First-principles data

At the DFT-r2SCAN level, KCu₂TaS₄ (Ama2, #40) shows a mean atomic volume of 24 Å3/atom.
At the DFT-PBE level, CrGeWO6 (P42nm) shows a mean atomic volume of 10 Å3/atom.
According to DFT-r2SCAN, ZnReF₆ (R3̄, #148) has a mean atomic volume of 13 Å3/atom.
At the r2SCAN+rVV10 level, NaBiCl4 (I41/a) shows a mean atomic volume of 25 Å3/atom.
According to DFT-PBE, Li₆Mn₄Sb₅ (I4̄, #82) has a mean atomic volume of 22 Å3/atom.
At the DFT-r2SCAN level, CaCoOsSi₂ (I4̄m2, #119) shows a mean atomic volume of 16 Å3/atom.
According to DFT-r2SCAN, Zr₃NbCdAl₂ (Pmmm, #47) has a mean atomic volume of 19 Å3/atom.
According to r2SCAN+U, perovskite CrPuO₃ has a mean atomic volume of 11 Å3/atom.
According to r2SCAN+rVV10, nickel disulfide (P2₁/c, #14) (spin polarisation off) has a mean atomic volume of 16 Å3/atom. When NiS2 (Pa-3) is measured, the volume is 15.32 Å³/atom (295 K, diffraction).
According to DFT-r2SCAN, PtBe₂ (P6₂22, #180) has a mean atomic volume of 10 Å3/atom.
At the DFT-PBE level, Li₄CuB₄ (P3̄m1, #164) shows a mean atomic volume of 11 Å3/atom.
According to DFT-r2SCAN, K₃Au(CN)₂ (P3̄m1, #164) has a mean atomic volume of 26 Å3/atom.
At the DFT-PBE level, LiB2O3F (P21) shows a mean atomic volume of 8 Å3/atom.
According to DFT-PBE, CrPt₂Zn₂ (I4mm, #107) has a mean atomic volume of 15 Å3/atom.
At the DFT-r2SCAN level, KRhF₇ (R3, #146) shows a mean atomic volume of 15 Å3/atom.
According to r2SCAN+U, RbCuCoF₇ (P1̄, #2) has a mean atomic volume of 14 Å3/atom.
At the DFT-r2SCAN level, BaZrSe3 (Pnma) shows a mean atomic volume of 29 Å3/atom.
At the HSE06+D3 level, LaBiS3 (P21/m) shows a mean atomic volume of 24 Å3/atom.
According to DFT-r2SCAN, K₂Cu₃FeS₄ (C222, #21) has a mean atomic volume of 19 Å3/atom.
According to DFT-r2SCAN, Ti₃Fe₂Co₂Si (P4̄m2, #115) has a mean atomic volume of 12 Å3/atom.
According to DFT-r2SCAN, Ti₂MoB₄ (Imm2, #44) has a mean atomic volume of 10 Å3/atom.
According to r2SCAN+U, Sr₂FeOsO₆ (Fm3̄m, #225) has a mean atomic volume of 12 Å3/atom.
At the r2SCAN+rVV10 level, UAsTe (I4/mmm) shows a mean atomic volume of 25 Å3/atom. Experiment gives UAsTe (I4/mmm) a volume of 24.79 Å³/atom (diffraction).
At the DFT-HSE06 level, Sr2Ge3O8 (P-1) shows a mean atomic volume of 13 Å3/atom.
At the DFT-r2SCAN level, Ti₄Fe₅Sb₄ (P4̄3m, #215) shows a mean atomic volume of 17 Å3/atom.
At the DFT-r2SCAN level, Heusler YCu₂In shows a mean atomic volume of 18 Å3/atom. In the lab, it shows a volume of 17.98 Å³/atom (diffraction).
At the DFT-r2SCAN level, AcPt₂Tl (Pmma, #51) shows a mean atomic volume of 24 Å3/atom.
At the DFT-r2SCAN level, Ag₂V₃SeS₆ (P6̄2m, #189) shows a mean atomic volume of 17 Å3/atom.
According to DFT-r2SCAN, TlLaOSe (P3̄m1, #164) has a mean atomic volume of 26 Å3/atom.
According to r2SCAN+U, MnRuO₃ (Pnma, #62) has a mean atomic volume of 10 Å3/atom.
According to DFT-HSE06, LiAl(CO₃)₂ (C2/c, #15) has a mean atomic volume of 9 Å3/atom.
At the DFT-PBE level, Gd₂Sb (I4/mmm, #139) shows a mean atomic volume of 29 Å3/atom.